First-principles data

DFT-PBEsol gives Mo substituting for Ti in TiCu2Al4 (R3m) (1 in 4) a DOS near EF (about ±0.4 eV) of 0.491 states/eV per atom.
PET-MAD-S 1.6 (machine-learned potential) predicts that the (101) tetragonal SrCuAsF surface (P4/nmm, tetragonal) (slab thickness = 11.0 Å) has a surface energy of 0.79 J/m².
DFT-PBEsol gives F substituting for O (F(O)) (site 3 of 3) in monoclinic gadolinium digermanate (C2/m, monoclinic) (1-in-21 replacement) a unit cell dimension a of 7.129 Å, a length of lattice vector b of 9.218 Å, a c-axis length of 4.986 Å, an average distance from the impurity site to its closest neighbour of 1.955 Å and a per-atom volume change ΔV/V0 of 1.117 %.
MEAM (force field) predicts that rhombohedral Co3NiAl3 (R3m, rhombohedral) (remark: doubtful: it relaxed to a cell whose proportions differ from the given one's by over 8%) has a volume per atom of 13.0 Å^3/atom.
DFT (LDA) predicts that the (001) orthorhombic Ni8InSn2 surface (Immm, orthorhombic) (slab thickness = 10.9 Å) has a DOS near EF (about ±0.2 eV) of 1.009 states/eV per atom.
PBEsol+DMFT gives half-Heusler ZrPdGe (F-43m, cubic) a maximum long-time d-shell magnetic moment in the paramagnetic phase of 0.000 Bohr magnetons and a max. d-shell μ_inst of 0.847 Bohr magnetons.
DFT-PBEsol gives the (11-20) hexagonal YZrB4 surface (P6/mmm, hexagonal) (slab thickness = 8.0 Å) a DOS near EF (about ±0.2 eV) of 0.415 states/eV per atom.
r2SCAN+SOC predicts that a neutral As vacancy (V(As)) (next to 3 Al and 1 Ga) in trigonal Ga3Al3N4As2 (P3m1, trigonal) (36-atom simulation cell, with respect to the elemental phases) has an E_form of -0.60 eV.
MACE-MPA-0 (machine-learned potential) gives rhombohedral YBiC3N6 (R3c, rhombohedral) a shear sound speed (polycrystalline) of 2.361 km/s and a ΘD (elastic) of 309.6 K.
EAM (force field) gives hexagonal Zr3NiCu2Al3 (P-62m, hexagonal) a second-order elastic constant C44 of 51.39 GPa, a Poisson's ratio (Hill) of 0.380, a speed of sound (longitudinal, polycrystalline) of 5.159 km/s, a shear sound speed (polycrystalline) of 2.273 km/s and a ΘD (elastic) of 300.3 K.
DFT-PBEsol gives the (0001) surface of RuCu2Al6 (P-3m1) (10.2 Å film) a DOS near EF (about ±0.2 eV) of 0.472 states/eV per atom.
DFT-PBEsol predicts that the (010) monoclinic YScMn2CSi2 surface (Cm, monoclinic) (slab thickness = 9.2 Å) (remark: doubtful: two programs disagree under PBEsol) has a highest spin moment of any atom of 2.034 Bohr magnetons.
DFT-PBEsol predicts that the (100) monoclinic VMo4 surface (C2/m, monoclinic) (slab thickness = 18.9 Å) has a calculated band gap Eg of 0.00 eV.
DFT-r2SCAN gives Si substituting for P (Si(P)) (next to 4 In) in monoclinic In2AlN2P (Pm, monoclinic) (1-in-4 replacement) a substitutional energy of 1.78 eV.
DFT-r2SCAN predicts that a neutral Ge vacancy (V(Ge)) (next to 2 Ge, 3 Sc and 4 Y) in orthorhombic YScGe2 (Pmc2_1, orthorhombic) (32-atom host supercell) has an average displacement of first-nearest-neighbor atoms away from the defect site of -0.032 Å and a greatest distance moved by any host atom of 0.142 Å.
DFT-PBEsol gives a neutral O interstitial in Y3Zn11 (C2/m) (28-atom cell) a DOS near EF (about ±0.4 eV) of 0.406 states/eV per atom.
DFT-PBEsol predicts that tetragonal MgZr2Ti (P4/mmm, tetragonal) has a DOS near EF (about ±0.2 eV) of 0.934 states/eV per atom, a Voigt–Reuss–Hill shear modulus of 36.88 GPa, a VRH Young's modulus of 95.58 GPa, a second-order elastic constant C11 of 153.2 GPa, a second-order elastic constant C12 of 34.01 GPa and a second-order elastic constant C13 of 60.02 GPa.
DFT-r2SCAN predicts that ZrO2 (C2/m) has a volume per atom of 14.9 Å^3/atom. As measured, ZrO2 (P21/c) has a volume of 11.74 Å³/atom (diffraction).
DFT-HSE06 predicts that orthorhombic In7FeP8 (Fmm2, orthorhombic) (two solute atoms near each other) has a shortest Fe–Fe distance of 4.038 Å.
GW (G0W0@PBEsol) gives tetragonal NaAgGa2Se4 (I-4, tetragonal) a calculated band gap Eg of 1.92 eV.
vdW-DF-cx gives Ti substituting for Zn (Ti(Zn)) (site 1 of 3) in α-trizinc diphosphide (P4_2/nmc, tetragonal) (1-in-24 replacement) (remark: doubtful: it includes the strain energy of another functional's geometry) a substitutional energy of -0.33 eV.
DFT-PBEsol predicts that Ni substituting for Cu (Ni(Cu)) in cubic CoCuAl2 (Fm-3m, cubic) (1-in-8 replacement) has a DOS near EF (about ±0.4 eV) of 0.523 states/eV per atom.
WC predicts that the (110) cubic ScPd2Pb surface (Fm-3m, cubic) (slab thickness = 9.3 Å) has a DOS near EF (about ±0.2 eV) of 0.614 states/eV per atom.
TASK gives monoclinic ordered Zr0.625Ti0.375Se (Cm, monoclinic) a DOS near EF (about ±0.4 eV) of 0.380 states/eV per atom.